formula & symmetry & case & method & remark & computed VBM–CBM gap [eV] & lab value \\
\hline
Ga2AlAs3 & Imm2 & (100) surface, 4.0 Å film & r2SCAN meta-GGA & - & 2.0 & - \\
YScN2 & - & film, in (100) orientation,, parent-cubic {110} orientation, thickness of about 8 Å, with replacement of the outermost yttrium by lanthanum & r²SCAN+rVV10 & - & 0.0 & - \\
Mg3Zn2O5 & I4/mmm & - & r2SCAN meta-GGA & - & 2.7 & - \\
Li2TaNbO6 & Amm2 & (010)-oriented surface, 13.1 Å thin film & HSE06@PBE & - & 5.4 & - \\
perovskite MgGeO3 & Pnma & (100)-oriented surface, 5.1 Å thin film & HSE06@PBE & - & 3.8 & bulk MgGeO3 (Pbca): optical gap = 5.68 eV (polycrystal, 295 K, diffuse reflectance) \\
ordered Sc0.75In0.25N & R-3m & (11-20)-oriented surface, 8.0 Å thin film & DFT (PBE) & - & 0.5 & - \\
Li3Sb & Immm & - & GW (G0W0 from PBE) & - & 1.2 & Li3Sb (α, Na3As type, P63/mmc): band gap = 1.0 eV (thermal gap, approximate) \\
Si5C3Sn2 & Imm2 & - & DFT (PBEsol) & - & 0.0 & - \\
Hf3ZrAl12 & Amm2 & - & DFT (PBEsol) & doubtful: it relaxed to a cell whose proportions differ from the given one's by over 8% & 0.0 & - \\
AlN & F-43m & (110) surface, 18.6 Å film & HSE06@PBE & - & 4.1 & bulk AlN (zinc blende, F-43m): band gap = 5.34 eV (indirect) \\
PbSnO2 & P4mm & nanosheet, 1-layer & HSE06@PBE & - & 3.5 & - \\
Ga3ScAl2N6 & P31m & (10-10)-oriented surface, 9.8 Å thin film & GLLB-SC & - & 4.2 & - \\
CuYOS & R3m & (11-20)-oriented surface, 5.7 Å thin film & HSEsol & - & 2.5 & - \\
Ga4AlP5 & R3m & (11-20) surface, 7.7 Å film & HSE06 hybrid DFT & - & 1.9 & - \\
Y2ScIn3N6 & Pm & - & B3LYP & - & 2.1 & - \\
CsSbF6 & R-3 & (11-20)-oriented surface, 7.6 Å thin film & HSE06@PBE & - & 8.0 & - \\